DFT results

r²SCAN predicts that GeNb₂O₆ in C2/c, #15 has a rate of change of the band gap with pressure of -12.2 meV/GPa, a calculated volume deformation potential of the band gap aV of 1.33 eV, a calculated logarithmic volume derivative of the minimum direct bandgap of 1.26 eV and a bulk modulus B of 108 GPa. r²SCAN gives CaGaSbO5 in C2/c a rate of change of the band gap with pressure of 70.3 meV/GPa, a calculated volume deformation potential of the band gap aV of -7.37 eV, a calculated logarithmic volume derivative of the minimum direct bandgap of -7.37 eV and a bulk modulus B of 105 GPa. Experiment gives RbClO4 (Pnma) a bulk modulus of 17.1 GPa. r²SCAN predicts that rubidium perchlorate in Pnma, #62 has a rate of change of the band gap with pressure of 170 meV/GPa, a calculated volume deformation potential of the band gap aV of -3.14 eV, a calculated logarithmic volume derivative of the minimum direct bandgap of -3.05 eV and a bulk modulus B of 18.5 GPa. r²SCAN gives elpasolite Cs₂NaScF₆ in Fm3̄m, #225 a rate of change of the band gap with pressure of 15.5 meV/GPa, a calculated volume deformation potential of the band gap aV of -0.63 eV, a calculated logarithmic volume derivative of the minimum direct bandgap of -0.95 eV and a bulk modulus B of 40.9 GPa. r2SCAN+rVV10 gives C₂₀H₁₈CdN₂O₁₀ in P1̄, #2 a rate of change of the band gap with pressure of 119 meV/GPa, a calculated volume deformation potential of the band gap aV of -2.02 eV, a calculated logarithmic volume derivative of the minimum direct bandgap of -2.02 eV and a bulk modulus B of 17.0 GPa. r²SCAN predicts that ScSbO₄ in I4₁md, #109 has a rate of change of the band gap with pressure of 38.0 meV/GPa, a calculated volume deformation potential of the band gap aV of -7.23 eV, a calculated logarithmic volume derivative of the minimum direct bandgap of -7.23 eV and a bulk modulus B of 190 GPa. r2SCAN+rVV10 gives Rb2Ba3Cu2Sb2S10 in C2/m a rate of change of the band gap with pressure of -36.7 meV/GPa, a calculated volume deformation potential of the band gap aV of 1.27 eV, a calculated logarithmic volume derivative of the minimum direct bandgap of 1.58 eV and a bulk modulus B of 34.7 GPa. r²SCAN gives YSc2N3 in Immm a rate of change of the band gap with pressure of -9.2 meV/GPa, a calculated volume deformation potential of the band gap aV of 1.78 eV, a calculated logarithmic volume derivative of the minimum direct bandgap of 2.53 eV and a bulk modulus B of 194 GPa. As measured, Cu2V2O7 (P-1) has a bulk modulus of 67 GPa (give or take 8, at room temperature, by x-ray diffraction under pressure, on a single crystal). r²SCAN gives copper divanadate in P1̄, #2 a rate of change of the band gap with pressure of -3.7 meV/GPa, a calculated volume deformation potential of the band gap aV of 0.26 eV, a calculated logarithmic volume derivative of the minimum direct bandgap of -0.53 eV, a slope of ln(magnetic moment) vs. ln(volume) of 0.04 and a bulk modulus B of 69.9 GPa. r2SCAN+rVV10 predicts that K₃GaSe₃ in P2₁/c, #14 has a rate of change of the band gap with pressure of 161 meV/GPa, a calculated volume deformation potential of the band gap aV of -3.01 eV and a bulk modulus B of 18.7 GPa. r²SCAN predicts that CsMgF3 in Pm-3m has a rate of change of the band gap with pressure of 99.4 meV/GPa, a calculated volume deformation potential of the band gap aV of -7.25 eV, a calculated logarithmic volume derivative of the minimum direct bandgap of -7.25 eV and a bulk modulus B of 72.9 GPa. Measurements on Zn2TiO4 (alloy, Fd-3m) find a bulk modulus of 162 GPa (synchrotron XRD in a diamond-anvil cell). r²SCAN gives ordered inverse spinel dizinc titanate a rate of change of the band gap with pressure of -1.4 meV/GPa, a calculated volume deformation potential of the band gap aV of 0.26 eV, a calculated logarithmic volume derivative of the minimum direct bandgap of 0.29 eV and a bulk modulus B of 179 GPa.